According to GGA-PBEsol, F1 H2 Na3 (space group Immm) has an average volume per atom of 13.2 Å3/atom.
At the r²SCAN level, the Ni-Au-Al compound Ni₂AuAl (space group P4/mmm) shows a density ρ of 11.13 g/cm³, an average nearest-neighbor distance of 2.604 angstrom, a length of lattice vector a of 3.760 angstrom, a length of lattice vector c of 3.603 angstrom and an average Al-site bond length (12 nearest neighbors) of 2.622 angstrom.
At the HSEsol+SOC level, the Zr-Au-Cu compound ZrAuCu₂ (space group Pmm2) shows a theoretical electronic band gap of 0.00 eV.
At the RPA@r2SCAN level, BaSrPdPtH8 (space group Cm) shows an enthalpy of mixing ΔH_mix from the C2/m end members Ba₂PdPtH₈ and Sr₂PdPtH₈ of 2.042 meV per atom.
According to vdW-DF3-opt2, the titanium copper sulfide TiCu₃S₄ (space group I4̄2m) has a DOS near E_F (about ±0.2 eV) of 0.909 states/eV per atom.
Measurements on unstrained La2O3 (Ia-3) find a volume of 18.62 Å³/atom (diffraction). According to vdW-DF-cx, hexagonal lanthanum(III) oxide (space group P3̄m1) (+1% uniaxial strain along [1-100]) has an average volume per atom of 16.1 Å3/atom.
According to SOGGA, S1 Sc2 Se1 (space group R3̄m) has an average volume per atom of 18.2 Å3/atom.
At the r²SCAN level, As1 Ga3 In1 P3 (space group R3m) (-0.5% biaxial strain in the (0001) plane) (remark: without LO-TO splitting) shows a top zone-centre optical mode of 372 cm-1.
According to r²SCAN, O8 Si2 Ti1 W1 (space group Imm2) (remark: doubtful: two programs disagree under PBEsol) has a length of lattice vector a of 6.109 angstrom.
At the GGA-PBEsol level, Au1 Cu1 Se4 Si1 Zn1 (space group I4̄) (remark: doubtful: the gap is so narrow that the bands may be inverted) shows a CBM effective mass of 0.04 m_0.
At the GGA-PBEsol level, CdGeAsSb (space group Cc) shows a frequency of the lowest Γ-point optical mode (negative values denote imaginary frequencies) of 35.26 cm-1.
Experimentally, CdSe (wurtzite, P63mc) at ambient pressure has a band gap of 1.75 eV (298 K). At the HSE06@PBE level, hexagonal cadmium(II) selenide (at 6 GPa) shows a theoretical electronic band gap of 1.63 eV.
At the r²SCAN level, Li3Cl2At (space group Imm2) (-1.2% biaxial strain in the (001) plane) (remark: without LO-TO splitting) shows a top zone-centre optical mode of 381 cm-1.
According to optB88-vdW, As2 In5 Sb3 (space group R3m) (remark: doubtful: it includes the strain energy of another functional's geometry) has an E_f of -0.11 eV/atom.
At the r²SCAN level, the Cu-Ni-Co compound CuNi₂Co (space group P4/mmm) shows a density ρ of 9.106 g/cm³, an average nearest-neighbor distance of 2.460 angstrom, an avg. distance from Ni to its 12 NNs of 2.495 angstrom and an avg. distance from Cu to its 12 NNs of 2.495 angstrom.
At the GGA-PBEsol level, ScPd4ZnGa2 (space group P4/mmm) (remark: without LO-TO splitting) shows a top zone-centre optical mode of 261 cm-1.